First-principles data

crystal	space group	system	measured	theory	remark	result
K2YO6I	Fm-3m	-	-	LDA	without LO-TO splitting	highest optical phonon frequency at Γ 774 cm-1
SnCd$_{3}$S$_{2}$Te$_{2}$	P3m1	6 GPa	-	r2SCAN	-	min. optical phonon freq. at Γ (imag. as negative) -37.87 cm-1
PbMgSnSe3	Imm2	-	-	PBEsol	doubtful: the gap is so narrow that the bands may be inverted	CBM effective mass 0.18 mₑ
Y5N4	R-3m	-	-	rev-vdW-DF2	-	electronic DOS in a window of about ±0.2 eV centered on the Fermi energy 0.269 states/eV per atom
AlMn$_{3}$V$_{2}$	Cmmm	-	-	PBEsol	doubtful	volume per atom 11.7 Å^3/atom
Zn$_{2}$Ca$_{2}$SrP$_{4}$	C2/m	-	-	PBEsol+D3(BJ)	doubtful: it includes the strain energy of another functional's geometry	energy of mixing ΔE$_{mix}$ (reference states: Sr$_{3}$Zn$_{2}$P$_{4}$ and Ca$_{3}$Zn$_{2}$P$_{4}$, both in space group C2/m) 24.02 meV per atom
InTe	R3m	-	InTe (I4/mcm): hole mobility = 150 cm²/(V s), hole mobility = 35 cm²/(V s) (single crystal, 7.5e+19 carriers per cm³, in the basal plane, 300 K, Hall mobility, Hall effect and resistivity along [110]), hole mobility = 10 cm²/(V s) (single crystal, 7.5e+19 carriers per cm³, 300 K, Hall mobility, Hall effect and resistivity along c)	PBEsol on HSE06 bands + spin-orbit coupling	-	directionally averaged electron mobility at room temperature 981.2 cm²/(V s); electron mobility (⊥ c, 300 K) 850.3 cm²/(V s); c-axis electron mobility μ$_{n}$ (300 K) 1243 cm²/(V s); directionally averaged hole mobility at room temperature 343.5 cm²/(V s); hole mobility perpendicular to the c axis at room temperature 155.7 cm²/(V s); hole mobility along the c axis at room temperature 719.0 cm²/(V s)
CoAuBi3	P21/m	-	-	HISS+SOC	-	theoretical VBM–CBM gap 0.00 eV
SnHf$_{2}$Se$_{4}$Te$_{2}$	P3m1	-	-	r2SCAN+D3(BJ)	without LO-TO splitting	highest optical phonon frequency at Γ 231 cm-1
BiKCsF$_{6}$	P3m1	-	-	LDA	doubtful: it relaxed to a cell whose proportions differ from the given one's by over 8%	electronic DOS in a window of about ±0.2 eV centered on the Fermi energy 0.477 states/eV per atom
Ni$_{2}$B	I4/mcm	+2.4% [001] uniaxial strain	-	PBEsol	-	electronic DOS in a window of about ±0.2 eV centered on the Fermi energy 0.585 states/eV per atom; elastic strain energy 4.289 meV per atom; longitudinal stress in uniaxial tension (+) or compression (−) 6.782 GPa
HfK$_{2}$TeO$_{6}$	Fm$\bar{3}$m	+2.4% strain along the [001] axis, no transverse cell relaxation	-	B3PW91	-	theoretical VBM–CBM gap 4.21 eV